DFT results

Q: What does DFT (PBEsol) give for La4Pd3O10 [No. 139]?
A: The ρ_calc is 7.665 g cm⁻³, the mean nearest-neighbour (NN) spacing is 2.139 Å, the length of lattice vector a is 3.996 Å, the lattice parameter c is 28.08 Å and the mean bond length between the Pd site and its 6 nearest neighbours is 2.027 Å.

Q: What does DFT (PBE) give for AlGa3N4 [Pc]?
A: The ρ_calc is 5.285 g cm⁻³, the mean nearest-neighbour (NN) spacing is 1.932 Å, the length of lattice vector a is 6.097 Å, the b lattice parameter is 5.534 Å, the lattice parameter c is 6.097 Å and the β angle of the conventional unit cell is 116.8 degrees.

Task: estimate the DFT (PBEsol) result for W2TeReO12 [No. 47].
Answer: ρ_calc 6.568 g cm⁻³, mean nearest-neighbour (NN) spacing 1.888 Å, length of lattice vector a 3.802 Å, b lattice parameter 7.608 Å, lattice parameter c 7.634 Å and mean bond length between the Re site and its 6 nearest neighbours 1.880 Å

Task: estimate the DFT (PBEsol) result for MgAl3B8 [No. 69].
Answer: ρ_calc 3.087 g cm⁻³, mean nearest-neighbour (NN) spacing 1.950 Å, length of lattice vector a 6.554 Å, b lattice parameter 10.44 Å and lattice parameter c 12.07 Å

Task: estimate the DFT (PBEsol) result for IrCu2NiAl4 [No. 25].
Answer: ρ_calc 7.885 g cm⁻³, mean nearest-neighbour (NN) spacing 2.519 Å, length of lattice vector a 2.937 Å, b lattice parameter 4.167 Å, lattice parameter c 8.362 Å and mean bond length between the Cu site and its 14 nearest neighbours 2.723 Å

Q: What does PBE+D3(BJ) give for MoTaS4 [P-6m2]?
A: The ρ_calc is 6.216 g cm⁻³, the mean nearest-neighbour (NN) spacing is 2.434 Å, the length of lattice vector a is 3.228 Å, the lattice parameter c is 11.99 Å and the mean bond length between the Ta site and its 6 nearest neighbours is 2.452 Å.

Q: What does DFT (PBEsol) give for HfVSe4 [No. 65]?
A: The ρ_calc is 6.614 g cm⁻³, the mean nearest-neighbour (NN) spacing is 2.498 Å, the length of lattice vector a is 8.653 Å, the b lattice parameter is 8.771 Å, the lattice parameter c is 3.608 Å and the mean bond length between the Se site and its 3 nearest neighbours is 2.545 Å.

Task: estimate the DFT (PBE) result for TaVO5 [No. 8].
Answer: ρ_calc 5.532 g cm⁻³, mean nearest-neighbour (NN) spacing 1.795 Å, length of lattice vector a 12.48 Å, b lattice parameter 3.777 Å, lattice parameter c 3.973 Å and β angle of the conventional unit cell 90.68 degrees

Task: estimate the r2SCAN meta-GGA result for B2 ScRh [No. 221].
Answer: ρ_calc 7.425 g cm⁻³, mean nearest-neighbour (NN) spacing 2.780 Å, length of lattice vector a 3.210 Å and mean bond length between the Sc site and its 8 nearest neighbours 2.780 Å
Experimentally, it has a = 3.206 Å (experimental lattice constant quoted from earlier work).

Q: What does DFT (PBEsol) give for TlInAs2 [No. 123]?
A: The ρ_calc is 8.036 g cm⁻³, the mean nearest-neighbour (NN) spacing is 2.862 Å, the length of lattice vector a is 3.780 Å, the lattice parameter c is 6.784 Å and the mean bond length between the As site and its 14 nearest neighbours is 3.385 Å.

Q: What does DFT (PBEsol) give for Al4PAsSb2 [P3m1]?
A: The ρ_calc is 3.749 g cm⁻³, the mean nearest-neighbour (NN) spacing is 2.503 Å, the length of lattice vector a is 4.139 Å, the lattice parameter c is 13.66 Å and the mean bond length between the Al site and its 4 nearest neighbours is 2.546 Å.

Q: What does r2SCAN meta-GGA give for HfRh3 [Pm-3m] (-2.4% biaxial strain in the (001) plane)?
A: The ρ_calc is 13.81 g cm⁻³, the mean nearest-neighbour (NN) spacing is 2.702 Å, the shortest center-to-vertex distance in the Hf coordination polyhedron is 2.702 Å, the maximum distance from Hf to its first-shell neighbors is 2.771 Å and the out-of-plane strain ε⊥ for the (001) orientation is 2.485 %.